LAK gives titanium monosilicide (TiSi) (Cmmm, no. 65) (+3% isotropic strain within the (001) plane) (remark: doubtful) a strain energy of 16.88 meV/atom.
PET-OMat-S (machine-learned potential) predicts that Ga8P7Sb (Cm) (+4.5% uniaxial strain along [010]) has a volume of 22.4 A^3/atom.
LDA predicts that AuLiGa (F-43m, no. 216) has a formation energy from the elements of -0.30 eV/atom.
PBEsol predicts that Mg2CdZnS4 (Pm) has a volume of 22.2 A^3/atom.
SevenNet-0 (machine-learned potential) gives bismuth scandate (BiScO3) (P3m1, no. 156) (remark: without LO-TO splitting) a highest-frequency Γ mode without LO–TO splitting of 562 cm⁻¹.
PW91 predicts that YAg (Cmcm, no. 63) (constrained to the CaAg lattice) has a DOS within ~0.2 eV of E_F of 1.123 states/eV per atom and a Fermi-surface average of v_F of 3.049 10⁵ m/s.
LDA gives Pb2InVO6 (Pmm2, no. 25) (+1% isotropic strain within the (001) plane) a volume of 14.0 A^3/atom.
PBEsol predicts that Al4As3Sb (Amm2) has a directional harmonic mean hole mass ⟨1/m_h*⟩⁻¹ of 0.202 m₀.
SevenNet-l3i5 (machine-learned potential) predicts that zinc sulfate (ZnSO4) (F-43m, no. 216) (at p = 6 GPa) has a volume of 18.8 A^3/atom. When ZnSO4 (Pnma) at ambient pressure is measured, the volume is 11.48 Å³/atom (diffraction).
LDA predicts that zinc-blende lead selenide has an E − E_rocksalt of 322.2 meV/atom.
PET-OMat-S (machine-learned potential) gives Ag4In (P-6m2, no. 187) a formation energy from the elements of 0.02 eV/atom.
GFN1-xTB (tight binding) predicts that ordered In0.75Al0.25P (I2_12_12_1, no. 24) has a total energy with respect to the P-4m2-ordered phase of -19.47 meV/atom.
PBEsol gives CoNi3Si4 (Pm, no. 6) a D_calc of 6.151 g cm⁻³, an avg. NN distance r_NN of 2.257 Å, a length of lattice vector a of 5.139 Å, a lattice parameter b of 3.241 Å, a c-axis lattice parameter of 5.629 Å and a lattice parameter β (conventional cell) of 90.13 degrees.
r2SCAN predicts that PbBiScTe4 (I-4m2, no. 119) has a formation energy from the elements of -0.61 eV/atom.
PBEsol gives NiPt (R-3m, no. 166) a length of lattice vector a of 2.679 Å, a c-axis lattice parameter of 12.55 Å, a D_calc of 16.20 g cm⁻³, an avg. NN distance r_NN of 2.602 Å, a shortest Ni–neighbor distance in the first coordination shell of 2.602 Å and a largest Ni–ligand distance in the first coordination shell of 2.679 Å.
LDA+U predicts that Mn5SbO12 (C2/m, no. 12) (+2.4% isotropic strain within the (001) plane) has a net magnetic moment μ of 0.89 μB per atom.
GW (G₀W₀@PBEsol) gives AlNbO4 (Cmmm) (+2% biaxial strain in the (001) plane) a calculated direct band gap of 2.905 eV.
HSE06@PBE gives a 2D slab of WSeTe (+3% in-plane biaxial strain) (remark: doubtful) a conduction band minimum below the vacuum level of 3.38 eV.
SevenNet-l3i5 (machine-learned potential) predicts that SrCaFe2O6 (P4/mmm, no. 123) (+1.5% isotropic strain within the (100) plane) has a volume of 11.8 A^3/atom.
Vashishta (force field) predicts that high quartz (silica) (-1.6% isotropic strain within the (0001) plane) has a strain energy of 1.795 meV/atom and a mean in-plane stress σ_∥ (positive = tensile) of -1.354 GPa.
PBE predicts that Y2Sc3Al2InN8 (Pmm2, no. 25) has an electron band mass of 0.33 m₀.
LDA gives ordered Cd0.5Zn0.5Se (P-4m2, no. 115) a Hill-averaged shear modulus G_H of 22.61 GPa, an E_Hill of 60.77 GPa, a C11 of 100.5 GPa, a C12 of 36.49 GPa and a C13 of 56.27 GPa.
PBE+D3 gives Cd6S2SeTe3 (Cm, no. 8) a directional harmonic mean hole mass ⟨1/m_h*⟩⁻¹ of 0.212 m₀.
SCAN gives LaTiO2Se (P4/mmm) a DOS within ~0.2 eV of E_F of 0.368 states/eV per atom.